Simulation summary

Compound & Space group & System & expt. & Theory & Remark & Result \\
\hline
PdCoGe₄ & #166 & - & - & PET-OMat-S (machine-learned potential) & doubtful: it relaxed to a cell whose proportions differ from the given one's by over 8% & bulk modulus B 104 GPa \\
Ti₃Se₂S₄ & #12 & - & - & vdW-DF3-opt2 & - & average DOS within approximately ±0.4 eV of the Fermi level 0.307 states/eV per atom; G_VRH 29.58 GPa; aggregate Young's modulus Y (VRH) 71.29 GPa; maximum phonon frequency at Γ (simulation cell) 355.9 1/cm; ν (Hill average) 0.205 \\
CsGeSbCl₆ & #149 & - & - & HSE06 hybrid DFT & - & calculated band gap 3.9 eV \\
Ag2CuAl6 & P-3m1 & - & - & DFT (PBEsol) & - & bulk modulus B 97 GPa \\
RuYKH₆ & #216 & - & - & N12 & - & electron effective mass m* 0.73 m₀ \\
Bi₂Sc₄AsTe & #65 & - & - & PET-OMat-S (machine-learned potential) & - & volume per atom 25 Å³/atom \\
Sn₂HfS₅Se & #8 & - & - & r2SCAN meta-GGA & - & electron effective mass m* 0.82 m₀ \\
MgAg2SiSe4 & I-42m & -3% uniaxial strain along [001] & - & N12-SX & - & calculated band gap 1.9 eV \\
Cd5Sn3Se8 & R-3m & -1.5% biaxial strain in the (0001) plane & - & DFT-LDA & - & volume per atom 23 Å³/atom \\
Cd₃HgMg₂S₃Te₃ & #157 & - & - & SevenNet-l3i5 (machine-learned potential) & - & G_VRH 13.90 GPa; aggregate Young's modulus Y (VRH) 37.46 GPa; maximum phonon frequency at Γ (simulation cell) 312.7 1/cm; enthalpy of mixing ΔH_mix from the P3m1 end members MgCdSTe and HgCdSTe 1.002 meV per atom; ν (Hill average) 0.347; polycrystalline P-wave velocity 3.494 km s⁻¹ \\
γ-CuTi & - & - & - & optB88-vdW & - & calculated band gap 0.0 eV \\
L21 GaCo₂Fe & - & - & - & DFT-LDA & - & average DOS within approximately ±0.2 eV of the Fermi level 0.363 states/eV per atom; average Fermi velocity 4.975 10⁵ m/s; spin polarization near EF 26.62 %; highest spin moment of any atom 2.658 μ_B \\
AgAuAs2O4 & Pm & - & - & EV93 & - & electron effective mass m* 0.60 m₀ \\
AuMoTi₂ & #225 & - & - & r2SCAN-L & - & volume per atom 16 Å³/atom \\
W₈SiGe₃ & #89 & - & - & AM05 & - & formation enthalpy 0.1 eV atom⁻¹ \\
Sc3SnO & Pm-3m & - & - & r2SCAN meta-GGA & without LO-TO splitting & highest Γ-point phonon frequency 439 1/cm \\
PbAlBHfSe6 & R3 & - & - & DFT (PBEsol) & - & Debye temperature ΘD from the average sound velocity 176.5 K \\
InCuPdHf & #216 & +1.5% biaxial strain in the (110) plane & - & r2SCAN+D3(BJ)-ATM+SOC & - & volume per atom 17 Å³/atom \\
MgMoO₄ (magnesium molybdate) & #14 & - & MgMoO4 (C2/m): volume = 13.23 Å³/atom (293 K, diffraction) & PET-OMat-S (machine-learned potential) & doubtful & volume per atom 27 Å³/atom \\
Al3N2As & I-4m2 & on the lattice of Al3N2P & - & PET-MAD-S 1.6 (machine-learned potential) & without LO-TO splitting & highest Γ-point phonon frequency 667 1/cm \\
Cs2HgSe & Fm-3m & - & - & WC & doubtful & directionally averaged hole effective mass (harmonic mean) 1.020 m₀ \\
BaO (barium oxide) & #194 & - & BaO (Fm-3m): refractive index = 1.98 (at 589.3 nm, 293 K); BaO (rocksalt, Fm-3m): electronic permittivity = 3.83 & DFT-LDA & - & lowest optical phonon frequency at Γ (imaginary shown as negative) 70.63 1/cm; orientationally averaged electronic relative permittivity εr,∞ 3.769; isotropically averaged refractive index n(λ → ∞) 1.941; birefringence (ne − no) -0.011 \\
In₂YRbI₆ & #146 & - & - & PET-MAD-S 1.6 (machine-learned potential) & - & lowest optical phonon frequency at Γ (imaginary shown as negative) 24.17 1/cm \\
HgBiAs & R3m & - & - & TASK & - & average DOS within approximately ±0.2 eV of the Fermi level 0.176 states/eV per atom; average Fermi velocity 7.285 10⁵ m/s \\
ZnScTlSSe3 & P1 & - & - & r2SCAN meta-GGA & - & volume per atom 27 Å³/atom \\
Ti2V2NiZn & I-4m2 & - & - & HSE06 hybrid DFT & - & volume per atom 14 Å³/atom \\
Mn₂B (dimanganese boride) & #140 & at 8 GPa & - & HSE06 hybrid DFT & - & average DOS within approximately ±0.2 eV of the Fermi level 0.446 states/eV per atom \\
CoV₂O₆ (cobalt metavanadate) & #12 & - & a = 9.254, b = 3.505, c = 6.621 Å (295 K, powder XRD, on the paper's own axes) & DFT (PBEsol) & - & ρ 3.796 g/cc; ⟨dNN⟩ 1.725 Å; a 9.813 Å; lattice parameter b 3.299 Å; lattice parameter c 6.943 Å; β angle of the conventional unit cell 91.42 deg \\
MgLa2GeO6 & R-3 & +3% uniaxial strain along [11-20], other dimensions held & - & DFT-LDA & - & E(ε) − E(0) 9.101 meV per atom; uniaxial normal stress (compression negative) 8.370 GPa \\
TaNb2Au6Pb3 & Cmmm & - & - & r2SCAN+SOC & - & volume per atom 20 Å³/atom \\
NaCl-type yttrium monosulfide & - & - & shear modulus = 48.88 GPa (single crystal, isotropic average of ultrasonic single-crystal elastic constants), Young's modulus = 125.5 GPa (single crystal, isotropic average of ultrasonic single-crystal elastic constants), C11 = 250 GPa, C12 = 20 GPa, C44 = 30 GPa & r2SCAN meta-GGA & - & average DOS within approximately ±0.4 eV of the Fermi level 0.425 states/eV per atom; G_VRH 47.68 GPa; aggregate Young's modulus Y (VRH) 123.5 GPa; elastic constant C11 248.4 GPa; elastic constant C12 26.81 GPa; elastic constant C44 24.90 GPa \\
OsK₂O₂Cl₄ & #139 & - & volume = 23.76 Å³/atom (diffraction) & DFT (PBEsol) & - & volume per atom 23 Å³/atom \\